Simulation summary

At the DFT-PBE level, WCrGe$_{2}$Si$_{2}$ (Amm2, no. 38) (-2% equibiaxial strain in (100)) shows a volume per atom of 13 Å^3/atom.

According to PET-OMat-S (machine-learned potential), CdCu$_{3}$O$_{4}$ (Pm, no. 6) has a volume per atom of 13 Å^3/atom.

According to PET-OMat-S (machine-learned potential), In$_{2}$AlSb$_{2}$As (P3m1, no. 156) has a Hill shear modulus of 21.73 GPa, an aggregate Young's modulus Y (VRH) of 55.97 GPa, an elastic stiffness constant C$_{11}$ of 76.75 GPa, an elastic stiffness constant C$_{12}$ of 31.13 GPa, an elastic stiffness constant C$_{13}$ of 23.42 GPa and an elastic stiffness constant C$_{33}$ of 86.56 GPa.

According to r2SCAN+rVV10, CoAg$_{3}$Cu$_{2}$Sn$_{6}$ (P$\bar{3}$m1, no. 164) has a density of electronic states g(E) within roughly 0.4 eV on either side of the Fermi level of 0.422 states/eV per atom.

According to DFT-PBE, AgCrSeTe (R3m, no. 160) (+3% equibiaxial strain in (0001)) has a highest spin moment of any atom of 2.814 μB.

At the DFT-PBEsol level, Li2NaPb (Fm-3m) (remark: without LO-TO splitting) shows a highest-frequency Γ mode without LO–TO splitting of 279 1/cm.

At the DFT-PBEsol level, SrCaNbTiO6 (F-43m) shows a calculated bandgap of 0.0 eV.

At the DFT-PBEsol level, KNaWCl$_{6}$ (F$\bar{4}$3m, no. 216) shows an E$_{form}$ of -1.3 eV/atom.

At the DFT (LDA) level, Mn (manganese) (Fm$\bar{3}$m, no. 225) shows a density of electronic states g(E) within roughly 0.2 eV on either side of the Fermi level of 1.439 states/eV per atom and a ⟨v$_{F}$⟩ of 4.189 10⁵ m/s.

According to HSE06@PBE, Cd2SSe (Cm) (Cm order with 56% unlike pairs) (remark: doubtful: the k-mesh, or the interpolation on it, may be too coarse) has a calculated bandgap of 1.6 eV.

At the DFT-PBEsol level, WNb$_{3}$ (P2/m, no. 10) shows a density of electronic states g(E) within roughly 0.2 eV on either side of the Fermi level of 1.050 states/eV per atom, a ⟨v$_{F}$⟩ of 4.829 10⁵ m/s, a Hill shear modulus of 44.79 GPa, an aggregate Young's modulus Y (VRH) of 125.6 GPa, a Poisson's ratio (Hill) of 0.403 and a polycrystalline longitudinal sound velocity of 4.915 km/s.

According to HSE06@PBE, Cs$_{2}$TlGaBr$_{3}$F$_{3}$ (R3m, no. 160) has a calculated minimum direct band gap of 2.401 eV.

According to DFT-PBEsol, spinel GeFe$_{2}$O$_{4}$ (without spin polarization) has a length of lattice vector a of 8.190 Å, a density of 6.004 g cm⁻³ and an average nearest-neighbour interatomic distance of 1.946 Å. In experiments on GeFe2O4 (spinel, Fd-3m), a = 8.411 Å (normal spinel). In experiments on GeFe2O4 (spinel, Fd-3m), the density is 5.51 g/cm³ (X-ray density, natural brunogeierite).

According to DFT-r2SCAN, Ag5CuSn2 (Pm) (+1.6% biaxial strain in the (001) plane) has a distance from silver to the furthest atom in its first coordination sphere of 3.070 Å and an ε$_{zz}$ (z normal to the (001) plane) of -2.107 %.

At the HSE06@PBE level, a freestanding sheet of GeSb$_{2}$Se$_{2}$Te$_{2}$ shows a calculated bandgap of 0.9 eV.

At the PBE+D3(BJ) level, VAsCl (P3m1, no. 156) ((0001) biaxial strain, ε$_{∥}$ = +3%, ε$_{⊥}$ = 0) shows a net magnetic moment μ of 0.1 μB/atom.

According to HSE06@PBE, Ba$_{2}$InSbSe$_{5}$ (Cmc2$_{1}$, no. 36) has a calculated bandgap of 1.3 eV. In experiments on it, the band gap is 1.92 eV (powder).

According to DFT-r2SCAN, TiTaNb$_{2}$Co$_{4}$ (Amm2, no. 38) (uniaxial strain ε = +1.6% along [001]) has a density of electronic states g(E) within roughly 0.2 eV on either side of the Fermi level of 0.831 states/eV per atom, an E$_{strain}$ of 1.766 meV atom⁻¹ and a uniaxial stress σ (positive in tension) of 2.623 GPa.

According to DFT-PBE, W4Ag3 (Fmm2) (-1.5% uniaxial strain along [001]) has a volume per atom of 17 Å^3/atom.

According to rev-vdW-DF2, GeSb2S2Te2 (R3m) has an E$_{form}$ of 0.0 eV/atom.

According to DFT-PBE, CaNb$_{2}$O$_{6}$ (calcium metaniobate) (Fm$\bar{3}$m, no. 225) has a conduction-band effective mass of 0.38 m₀.

At the DFT-PBEsol level, RuMoCN (P$\bar{6}$m2, no. 187) (2 GPa) shows a volume per atom of 10 Å^3/atom.

According to DFT-PBEsol, CaMg2Sb2 (P-3m1) (-0.75% biaxial strain in the (0001) plane) has a calculated bandgap of 0.8 eV.

According to DFT-PBEsol, HfZr$_{3}$Si$_{4}$ (Pm, no. 6) has a density of electronic states g(E) within roughly 0.2 eV on either side of the Fermi level of 0.257 states/eV per atom.